DFT results

- Al₂Ag₃La (P6/mmm, no. 191): r2SCAN meta-GGA lattice constant a 5.748 Å, lattice constant c 4.248 Å; vs experimental value: a = 5.565, c = 4.521 Å (diffraction)
- wurtzite AlN with Ga on 4.17% of the cation sites and Y on 4.17% of the cation sites, stress-free, one quasi-random Al44Ga2Y2N48 cell: DFT-LDA (remark: not checked against measurements) lattice constant a 3.120 Å, lattice constant c 4.979 Å
- wurtzite AlN with Sc on 27.1% of the cation sites, stress-free, one quasi-random Al35Sc13N48 cell: DFT (PBEsol) lattice constant a 3.235 Å, lattice constant c 4.997 Å
- AlN (wurtzite), La content 33.3% of cation sites, fully relaxed, single Al₃₂La₁₆N₄₈ SQS: r2SCAN meta-GGA (remark: not checked against measurements) lattice constant a 3.386 Å, lattice constant c 5.410 Å
- B3-type GaN:Ti with cation-site occupancies of 12.5% Ti and 4.17% compensating vacancies, fully relaxed, single Ga₄₀Ti₆N₄₈ SQS: r2SCAN+rVV10 (remark: not checked against measurements) lattice constant a 4.504 Å
- anatase-type TiO₂ with Hf occupying 4 of the Ti sites in 8 formula units, SG P21, 1 SQS cell, unstressed, ideal-anatase axes a ≤ b: DFT-LDA (remark: not checked against measurements) lattice constant a 3.848 Å, lattice constant b 3.848 Å, lattice constant c 10.009 Å, volume per formula unit 37.05 Å³, largest deviation of a cell angle from 90° 0.2 degrees
- superlattice of alternating (111) layers of perovskite SrTiO₃ and BaTiO₃, stress-free R3m phase, 1/1 cation-plane repeat, referred to the pseudocubic cell with a ≤ b ≤ c: r2SCAN+rVV10 (remark: not checked against measurements) lattice constant a 3.952 Å, lattice constant b 3.952 Å, lattice constant c 3.952 Å, volume per formula unit 61.72 Å³, mean bond angle at the anions that join octahedra 174.0 degrees, largest deviation of a cell angle from 90° 0.1 degrees
- Sr/Mo co-substituted Pca2₁ ZrO₂ (Sr on 3.12% of cation sites, Mo on 3.12% of cation sites), fully relaxed, single Zr₃₀SrMoO₆₄ SQS: DFT-LDA (remark: not checked against measurements) lattice constant a 5.222 Å, lattice constant b 5.028 Å, lattice constant c 5.046 Å
- rock-salt AlN co-doped with 12.5 at.% Ca and 12.5 at.% Zr (cation basis), fully relaxed, single Al₃₆Ca₆Zr₆N₄₈ SQS: DFT-LDA (remark: not checked against measurements) lattice constant a 4.213 Å
- TiO₂ in the rutile structure with Al on 4 of the Ti sites and vacancies on 2 of the O sites in 12 formula units, one quasi-random cell, stress-free, space group Pm, the ideal rutile cell's axes a ≤ b: r2SCAN+rVV10 (remark: not checked against measurements) lattice constant a 4.532 Å, lattice constant b 4.532 Å, lattice constant c 2.935 Å, volume per formula unit 30.10 Å³, largest deviation of a cell angle from 90° 2.9 degrees
- zb-GaN:Ca,Nb with Ca on 4.17% and Nb on 2.08% of cation sites, fully relaxed, single Ga₄₅Ca₂NbN₄₈ SQS: r2SCAN+rVV10 (remark: not checked against measurements) lattice constant a 4.528 Å
- layered hexagonal (held flat) AlN with Zr on 6.25% of the cation sites and compensating vacancies on 2.08% of the cation sites, stress-free, one quasi-random Al44Zr3N48 cell: DFT (PBEsol) (remark: not checked against measurements) lattice constant a 3.335 Å, lattice constant c 4.183 Å